Computed values

Calculations on Na$_{2}$CdSbH in P4/mmm, tetragonal with hybrid DFT (HSE06) yield a density of states within about 0.2 eV of the Fermi energy of 0.110 states/eV per atom.

Calculations on HfSi$_{2}$ in P6$_{2}$22, hexagonal with r2SCAN+rVV10 yield an average volume per atom of 16 A^3/atom. Experiment gives HfSi2 (Cmcm) a volume of 16.23 Å³/atom (diffraction).

Calculations on Pb$_{2}$CdSe$_{2}$Te in P$\bar{3}$m1, trigonal with DFT (PBEsol) yield a formation enthalpy of -0.4 eV/atom.

With r2SCAN+D3(BJ)-ATM, we obtain for LiLuSiCO$_{6}$ in R3, rhombohedral (remark: doubtful) a harmonic mean of the directional hole effective masses of 3.091 m0.

With DFT (r2SCAN), we obtain for Ta3W2Co in P4/mmm an average volume per atom of 16 A^3/atom.

Calculations on MgW2Si2 in P4/mbm with DFT (PBEsol) yield an average volume per atom of 14 A^3/atom.

With DFT (PBEsol), we obtain for VPd in P4/nmm, tetragonal a lowest optical-branch frequency at the BZ center (negative for an imaginary mode) of 132.2 cm-1.

Calculations on TiRhCuSn in F-43m with DFT (PBEsol) yield an average volume per atom of 15 A^3/atom.

With SCAN, we obtain for Cu$_{2}$STe in I$\bar{4}$2d, tetragonal a density of states within about 0.2 eV of the Fermi energy of 0.646 states/eV per atom.

With DFT (LDA), we obtain for black P (-2.25% uniaxial strain along [100]) a density of states within about 0.2 eV of the Fermi energy of 0.056 states/eV per atom, an elastic strain energy of 3.956 meV per atom and a tension-positive uniaxial stress of -3.284 GPa.

With OFR2, we obtain for In$_{2}$CS in I$\bar{4}$2d, tetragonal an average volume per atom of 21 A^3/atom.

Calculations on Mg2Si2PSb3 in C2 with MACE-MPA-0 (machine-learned potential) yield an average volume per atom of 28 A^3/atom.